DFT results

PET-MAD-S 1.6 (machine-learned potential) predicts that FNSiSnZn6 (F-43m) has a mean atomic volume of 15.8 A^3/atom.

r²SCAN+D3(BJ) predicts that BF15O3Te3 (P63/m) (under biaxial strain of +1.5% in the (0001) plane) has a conduction-band effective mass of 1.17 mₑ.

DFT-PBEsol gives PdAu2Sn4 intermetallic (R-3m) (remark: without LO-TO splitting) a top zone-centre optical mode of 181 cm-1.

OFR2 gives the calcium nickel oxide CaNiO2 (P4/mmm) (at p = 4 GPa) a net magnetic moment μ of 0.10 Bohr magnetons per atom.

GFN1-xTB (tight binding) gives RhCu7 intermetallic (P-6m2) (at p = 10 GPa) a mean atomic volume of 13.7 A^3/atom.

DFT (LDA) gives NiAu3InBi intermetallic (P3m1) a calculated energy band gap of 0.00 eV.

DFT-r2SCAN gives ordered SnS0.6Se0.2Te0.2 (R3m) a calculated density of 5.495 g/cc, a mean nearest-neighbour (NN) spacing of 2.853 Å, a length of lattice vector a of 4.204 Å, a c-axis lattice parameter of 53.08 Å and a mean distance d_avg of the 6 nearest atoms from the Sn site of 3.014 Å.

PET-MAD-S 1.6+D3(BJ) (machine-learned potential) gives F3Kr (P21/c) (at p = 0.5 GPa) (remark: without LO-TO splitting) a top zone-centre optical mode of 603 cm-1.

LAK predicts that the cerium hafnium oxide Ce2HfO6 (P-3m1) (-1% [0001] uniaxial strain) has a mean atomic volume of 12.8 A^3/atom.

WC gives MnFe5PtCo intermetallic (Amm2) (at p = 2.5 GPa) a net magnetic moment μ of 2.16 Bohr magnetons per atom.

SevenNet-l3i5 (machine-learned potential) predicts that AgGdOSe (P4/nmm) has an arithmetic mean of the Voigt and Reuss shear moduli of 27.08 GPa, an E_VRH of 71.91 GPa, a single-crystal elastic constant C11 of 130.6 GPa, a single-crystal elastic constant C12 of 63.79 GPa, a single-crystal elastic constant C13 of 44.83 GPa and a single-crystal elastic constant C33 of 82.79 GPa.

r²SCAN+D3(BJ) predicts that Hf3Se5Te (R3) has a conduction-band effective mass of 0.47 mₑ.

DFT-HSE06 predicts that CrNi intermetallic (Pm-3m) has a calculated energy band gap of 0.00 eV.

PET-OMAD-S (machine-learned potential) predicts that Ca3Cd4In2 intermetallic (C2/m) has a mean atomic volume of 25.0 A^3/atom.

DFT-r2SCAN predicts that CoPt4Ni2Cu intermetallic (P4mm) has a bulk modulus of 226 GPa.

WC predicts that MgLa2GeO6 (R-3) (-3% biaxial strain in the (0001) plane, other dimensions held) has a conduction-band effective mass of 1.18 mₑ.

PET-OMAD-S (machine-learned potential) predicts that CdPSSc (R3m) has a mean atomic volume of 24.9 A^3/atom.

EAM (force field) predicts that NiAg3 intermetallic (P4/nmm) has a mean atomic volume of 15.8 A^3/atom.

DFT-HSE06 predicts that lanthanum diantimonide (P4/nmm) (remark: doubtful: it includes the strain energy of another functional's geometry) has a heat of formation of -0.87 eV/atom. As measured, LaSb2 (Cmce) has a formation enthalpy of -276 kJ/mol, or -0.954 eV/atom (300 K, direct-reaction isoperibol calorimetry).

DFT (LDA) predicts that ZrIr2Co intermetallic (P4/mmm) (under biaxial strain of -2.4% in the (100) plane) has a mean carrier speed at the Fermi energy of 3.937 10⁵ m/s, a strain energy per atom of 23.09 meV per atom and an average of the two in-plane principal stresses (tension taken as positive) of -11.53 GPa.

PET-MAD-S 1.6 (machine-learned potential) predicts that ScAl3B2N6 (P3m1) (at 10 GPa) has a mean atomic volume of 9.2 A^3/atom.

DFT-PBEsol predicts that Zn3Al2O6 (R3m) has a mean atomic volume of 10.5 A^3/atom.

WC gives GeMg4O5 (I4/mmm) (at p = 15 GPa) a calculated energy band gap of 0.00 eV.

DFT-PBEsol gives Ag2HgSeSiTe3 (P1) a mean atomic volume of 29.0 A^3/atom.

MACE-MPA-0 (machine-learned potential) gives Fe9Al2Si (P-3m1) a mean atomic volume of 11.7 A^3/atom.

sX-LDA gives NaMoIn2F6 (Fm-3m) a net magnetic moment μ of 0.30 Bohr magnetons per atom.

MGGAC predicts that ordered Mg0.25Hg0.5Zn0.25Te (P-4m2) has a harmonic mean of the directional hole effective masses of 0.284 mₑ.

DFT-r2SCAN predicts that Al2S2Se3 (Cm) (-2% [010] uniaxial strain) has a mean atomic volume of 23.7 A^3/atom.

DFT-HSE06 predicts that chromium ditelluride (Pnnm) (under biaxial strain of -1% in the (001) plane) (remark: not the ground state) has a calculated energy band gap of 0.00 eV.

DFT-HSE06 predicts that Hf5Bi4 (I4/m) has a mean atomic volume of 26.1 A^3/atom.

SevenNet-l3i5 (machine-learned potential) predicts that C9SeTe2Zn9 (P-62m) has a mean atomic volume of 14.1 A^3/atom.

r²SCAN+D3(BJ) predicts that C18H18Cl2N2O2 (P-1) has a maximum first-shell Cl–neighbour separation r_max of 1.744 Å.